First-principles data

Crystal  Symmetry  Case  Theory  Remark  Result  observed
Li2TaNbO6  C2  +1% uniaxial strain along [010], other dimensions held  SevenNet-l3i5+D3(BJ) (machine-learned potential)  -  E_strain 0.720 meV/atom; stress along the uniaxial loading direction (positive for tension) 1.930 GPa  -
bcc In  -  -  r2SCAN+D3(BJ)  -  density of states within about 0.2 eV of the Fermi energy 0.431 states/eV per atom; Fermi-surface average of v_F 16.15 10⁵ m/s; C11 39.51 GPa; C12 45.36 GPa; C44 7.78 GPa  -
antifluorite Rb2S  Fm-3m  -  HSE06@PBE  -  computed smallest direct gap 3.423 eV  -
CuAu-I-type MnPd  -  -  RPBE  not the ground state  cell volume per atom 15.7 Å3/atom  volume = 14.84 Å³/atom (diffraction)
ordered Ta0.5Nb0.5C  P-6m2  -  SevenNet-0 (machine-learned potential)  -  lowest optical-branch frequency at the BZ center (negative for an imaginary mode) 146.3 cm-1  -
WAlN2  P3m1  -  PET-OMAD-S (machine-learned potential)  -  lowest optical-branch frequency at the BZ center (negative for an imaginary mode) 280.4 cm-1  -
hexagonal Na3Sb  P6_3/mmc  -  r2SCAN  -  directional harmonic mean hole mass ⟨1/m_h*⟩⁻¹ 0.352 m_0  -
spinel Ni3S4  -  -  LAK  -  computed band-gap energy 0.00 eV  -
NaHSn2O5  Cm  fixed NaHZr2O5 cell  HSEsol  -  computed band-gap energy 1.44 eV  -
BaSrZrPbO6  Pmmm  -  LDA  -  density 7.089 g cm⁻³; mean distance to the closest neighbouring atom 2.236 angstrom; length of lattice vector a 4.183 angstrom; b-axis lattice constant 5.871 angstrom; cell length c 5.907 angstrom; ⟨d_NN⟩ (Pb site, 6-fold coordination) 2.110 angstrom  -
C15 MgZn2  -  -1% isotropic strain within the (001) plane  PET-OMAD-S (machine-learned potential)  -  E_strain 1.035 meV/atom; mean in-plane stress (negative in compression) -1.050 GPa  -
ordered PbS0.5Se0.5  R-3m  -  HSE06@PBE  -  computed band-gap energy 0.60 eV  PbS0.5Se0.5 (alloy, Fm-3m): band gap = 0.33 eV (300 K)
periclase (MgO)  -  -  r2SCAN  -  effective mass of electrons 0.37 m_0  -
Y2PdZnSn4  P4/mmm  -  PBEsol  -  cell volume per atom 21.8 Å3/atom  -
ordered Y3Sc0.5Al0.5N4  C2/m  -  PET-MAD-S 1.6+D3(BJ) (machine-learned potential)  -  cell volume per atom 13.4 Å3/atom  -
GeSc3SbS7  P3m1  -  LDA  -  cell volume per atom 20.2 Å3/atom  -
Al2PAs  P-4m2  +1% uniaxial strain along [110]  r2SCAN+rVV10  -  cell volume per atom 21.6 Å3/atom  -
AgAsS2  R-3m  -  PBE+D3(BJ)  -  lowest optical-branch frequency at the BZ center (negative for an imaginary mode) 78.17 cm-1  -
La2TaNbO8  P2  -  PBEsol  -  effective mass of electrons 2.31 m_0  -
In2Al4N5Sb  P3m1  +1% isotropic strain within the (0001) plane  LDA  -  cell volume per atom 14.2 Å3/atom  -
HfTe2  -  2D sheet, biaxial in-plane strain ε = +2%  PET-OMat-S (machine-learned potential)  -  lowest optical-branch frequency at the BZ center (negative for an imaginary mode) 53.67 cm-1  -
HfVN2  P4/mmm  -3.6% strain along [100], no Poisson relaxation  PBE  not the ground state  computed band-gap energy 0.00 eV  -
FePdAs  P-62m  -  PBE  -  net magnetic moment μ 0.92 μB/atom  -
ordered NbAs0.5P0.5  Cm  ε_[001] = -2%, uniaxial  PET-OMat-S (machine-learned potential)  -  cell volume per atom 16.9 Å3/atom  -